DFT results

When C₅H₇N₃O₃ (No. 14) (P = 2 GPa) is calculated with rVV10, the V/N is 8 Å³ per atom. Experiment gives C5H7N3O3 (P21/c) at ambient pressure a volume of 9.42 Å³/atom (90 K, diffraction). We ran DFT (r2SCAN) on RuRhP (No. 216) and found that its V/N is 14 Å³ per atom. We ran PET-OMat-S (machine-learned potential) on V₇W₅ (No. 65) and found that its V/N is 15 Å³ per atom. We ran PET-MAD-S 1.6 (machine-learned potential) on PbGe2SSe2 (P3m1) and found that its V/N is 25 Å³ per atom. When K₂Au₂HfTe₄ (No. 21) is calculated with DFT (r2SCAN), the V/N is 32 Å³ per atom. We ran DFT (r2SCAN) on La3Ni4Ga2 (C2/m) (+1.6% biaxial strain in the (100) plane) and found that its V/N is 20 Å³ per atom. Measurements on unstrained La3Ni4Ga2 (C2/m) find a volume of 19.89 Å³/atom (diffraction). We ran DFT-PBEsol on PdCuSbSeS (No. 36) and found that its V/N is 20 Å³ per atom. We ran vdW-DF on Co2MgSi (Fm-3m) and found that its V/N is 12 Å³ per atom. We ran PET-OMat-S+D3(BJ) (machine-learned potential) on ordered AlSe₀.₇₅S₀.₂₅ (No. 156) and found that its V/N is 24 Å³ per atom. We ran r2SCAN+D3(BJ)-ATM on pentaniobium trisilicide (Nb₅Si₃) (No. 140) and found that its V/N is 16 Å³ per atom. In the lab, Nb5Si3 (I4/mcm) shows a volume of 16.03 Å³/atom (diffraction). We ran DFT-PBEsol on TaWIrNi₅ (No. 38) and found that its V/N is 12 Å³ per atom. When Lu₃ScSb₄ (No. 221) (-3% strain applied along the [111] axis) is calculated with PET-OMAD-S+D3(BJ) (machine-learned potential), the V/N is 26 Å³ per atom. When Zr₂AuGa₃ (No. 166) (under biaxial strain of +2.4% in the (112̄0) plane) is calculated with PET-MAD-S 1.6 (machine-learned potential), the V/N is 18 Å³ per atom. We ran hybrid DFT (HSE06) on Y3Ga3In2N8 (P2/m) and found that its V/N is 13 Å³ per atom. We ran r2SCAN+D3(BJ) on Ti₃C₂As (No. 194) (under biaxial strain of -1% in the (101̄0) plane) and found that its V/N is 12 Å³ per atom. We ran PET-OMAD-S (machine-learned potential) on Ga4Al2N5Sb (Cm) (remark: doubtful: it relaxed to a cell whose proportions differ from the given one's by over 8%) and found that its V/N is 13 Å³ per atom. When ZrAgZn₂ (No. 225) is calculated with N12, the V/N is 17 Å³ per atom. When ordered Si₀.₅Ge₀.₅ (No. 186) is calculated with hybrid DFT (HSE06), the V/N is 21 Å³ per atom. When Cd₂Y₄Au₄ZnAgIn₆ (No. 44) is calculated with DFT-PBEsol, the V/N is 22 Å³ per atom. When scandium dioxide (ScO₂) (No. 141) is calculated with vdW-DF2, the V/N is 15 Å³ per atom. When GaHfZr2N4 (P2/m) is calculated with hybrid DFT (HSE06), the V/N is 11 Å³ per atom. We ran MACE-MPA-0 (machine-learned potential) on TiRuAl2 (F-43m) (+1.5% biaxial strain in the (111) plane) and found that its V/N is 15 Å³ per atom. When Zr₂Te (No. 194) is calculated with PET-OMat-S (machine-learned potential), the V/N is 24 Å³ per atom. When Mg2RhAl3 (R-3m) is calculated with HSE03, the V/N is 17 Å³ per atom. We ran DFT (r2SCAN) on chalcopyrite AgAlS2 (I-42d) (-2% biaxial strain in the (100) plane) and found that its V/N is 21 Å³ per atom. Measurements on unstrained AgAlS2 (I-42d) find a volume of 20.80 Å³/atom (diffraction). When Li2ScAlO4 (R-3m) is calculated with rigid-ion Morse (force field), the V/N is 11 Å³ per atom. We ran GFN1-xTB (tight binding) on Ge₄SiC (No. 156) (P = 10 GPa) and found that its V/N is 18 Å³ per atom. When In7GaP5Sb3 (R3m) is calculated with PET-MAD-S 1.6 (machine-learned potential), the V/N is 28 Å³ per atom. We ran rSCAN on Ag2Cd3Sn (C2/m) and found that its V/N is 21 Å³ per atom. When FeCo3Ni3 (I4mm) is calculated with PET-OMat-S (machine-learned potential), the V/N is 11 Å³ per atom. We ran OFR2 on Ti₅Al (No. 189) and found that its V/N is 17 Å³ per atom. When CS2 (Cmce) (at 4 GPa) is calculated with HSE06+D3(BJ), the V/N is 20 Å³ per atom.